Sc3Ga4TiO12 (#2)
functional: r2SCAN meta-GGA
average volume per atom: 12 Å³ per atom

Sc3Rh4Hg2H (#139)
functional: r2SCAN meta-GGA
average volume per atom: 16 Å³ per atom

MgCd7Zn24Te31S (#160)
functional: HSEsol
average volume per atom: 29 Å³ per atom

Sc2Te (#12)
functional: r²SCAN+rVV10
average volume per atom: 26 Å³ per atom

LaTiF7 (P21)
functional: r2SCAN meta-GGA
average volume per atom: 16 Å³ per atom

ZnBe4Te5 (R3m)
functional: r2SCAN meta-GGA
average volume per atom: 24 Å³ per atom

BiSbO3 (Pnma)
functional: r²SCAN+D4
average volume per atom: 17 Å³ per atom

Ba6V12O35(O2) (#1)
functional: r2SCAN meta-GGA
average volume per atom: 15 Å³ per atom

AgAlPo2 (I-42d)
functional: r²SCAN+rVV10
average volume per atom: 33 Å³ per atom

IrB (#187)
functional: r2SCAN meta-GGA
average volume per atom: 11 Å³ per atom

Fe6CuAlC (#216)
functional: r2SCAN meta-GGA
average volume per atom: 11 Å³ per atom

La47Ni15ZnC (#8)
functional: r2SCAN meta-GGA
average volume per atom: 30 Å³ per atom

Nd28C2O41 (#143)
functional: r2SCAN meta-GGA
average volume per atom: 16 Å³ per atom

Pd4In3Sb5 (#215)
functional: r2SCAN meta-GGA
average volume per atom: 23 Å³ per atom

Sc2GeO5 (C2/c)
functional: r2SCAN meta-GGA
average volume per atom: 13 Å³ per atom
experiment: volume = 12.69 Å³/atom (diffraction)

Th4ZrAgIn2 (#140)
functional: r2SCAN meta-GGA
average volume per atom: 28 Å³ per atom

Nd8V7SiO32 (#25)
functional: r2SCAN meta-GGA
average volume per atom: 14 Å³ per atom

Sr5ZnSn2N2 (#123)
functional: r2SCAN meta-GGA
average volume per atom: 26 Å³ per atom

KLiO (#64)
functional: r²SCAN+rVV10
average volume per atom: 14 Å³ per atom

CuAlSi2As4 (#82)
functional: r2SCAN meta-GGA
average volume per atom: 21 Å³ per atom

Ca4Y4Mn3SnNb4O24 (#1)
functional: r2SCAN meta-GGA
average volume per atom: 13 Å³ per atom

MnCrTiO7 (#147)
functional: r²SCAN+U+rVV10
average volume per atom: 11 Å³ per atom

Zn3BeTe4 (#156)
functional: r²SCAN+rVV10
average volume per atom: 27 Å³ per atom

Au2Ta12N11 (P63/mmc)
functional: r2SCAN meta-GGA
average volume per atom: 12 Å³ per atom